Computed values

HSE06 hybrid DFT gives Ba2Be2SnO6 (barium beryllium tin oxide) (R-3m, No. 166) a computed bandgap energy of 4.77 eV. HSE06 hybrid DFT predicts that Rb2PtI6 (Fm-3m) has a computed bandgap energy of 1.18 eV. Experimentally, it has an optical gap of 1.33 eV (powder). HSE06 with spin-orbit coupling predicts that HgAl2Te4 (I-4) has a computed bandgap energy of 1.68 eV. r2SCAN+rVV10 gives Tl2AgVS4 (thallium silver vanadium sulfide) (C2/c, No. 15) a computed bandgap energy of 1.30 eV.